Calculated properties

At the PBEsol level, KLaSnNbO₆ [F4̄3m] (at 2.5 GPa) shows a calculated Eg of 0.00 eV.
When unstrained SnSe (orthorhombic, Pnma) is measured, the band gap is 0.9 eV. According to r²SCAN, tin selenide (SnSe) [Cmcm] (-1.5% uniaxial strain along [100]) has a calculated Eg of 0.52 eV.
At the PBE+D2 level, lithium silver oxide (Li₇AgO₄) [P4̄3m] shows a calculated Eg of 2.57 eV.
According to LDA, TaNbC2 [R-3m] (-1% biaxial strain in the (0001) plane) has a calculated Eg of 0.00 eV.
According to rSCAN, zirconium molybdenum sulfide (ZrMoS₄) [P6̄m2] (+1.6% uniaxial strain along [0001], other dimensions held) has a calculated Eg of 0.00 eV.
Measurements on unstrained Ba2ZnS3 (Pnma) find a band gap of 3.18 eV (powder, optical absorption spectrum). At the HSE06@PBE level, barium zinc sulfide (Ba₂ZnS₃) [Pnma] (-0.5% biaxial strain in the (001) plane) shows a calculated Eg of 3.00 eV.
At the HSEsol level, barium strontium hafnium oxide (BaSrHf₂O₆) [P4/mmm] shows a calculated Eg of 5.07 eV.
According to PBE0@PBE, indium gallium aluminum nitride (In₄Ga₃AlN₈) [Pm] has a calculated Eg of 2.04 eV.
According to PBE0, ordered Hg₀.₅Zn₀.₅Te [P3m1] (+0.5% uniaxial strain along [0001]) has a calculated Eg of 1.46 eV.
Measurements on unstrained TiO2 (rutile, P42/mnm) find a band gap of 3.0 eV (bulk). At the GW (G₀W₀@PBE) level, rutile (TiO₂) (+3% biaxial strain in the (110) plane) shows a calculated Eg of 3.03 eV.
In experiments on HfO2 (phase not stated), the band gap is 5.9 eV. According to GW (G₀W₀@PBEsol), cubic HfO2 [Fm-3m] has a calculated Eg of 5.36 eV.
Measurements on Cd0.8Hg0.2Te (alloy, F-43m) find a band gap of 1.05 eV (300 K, optical transmission). At the mBJ level, ordered Cd₀.₈Hg₀.₂Te [Imm2] shows a calculated Eg of 1.21 eV.
At the RPBE level, ordered CdSe₀.₇₅S₀.₂₅ [Pm3̄m] (+2% biaxial strain in the (001) plane) shows a calculated Eg of 0.00 eV.
According to LDA, iron nickel oxide (FeNiO₂) [C2/m] (+0.5% uniaxial strain along [010]) has a calculated Eg of 0.00 eV.
At the GFN1-xTB (tight binding) level, AlB3N4 [Imm2] (remark: doubtful: it relaxed to a cell whose proportions differ from the given one's by over 8%) shows a calculated Eg of 0.64 eV.
At the PBE level, HfNbN2 [P-6m2] (on the lattice of HfMoN2) shows a calculated Eg of 0.00 eV.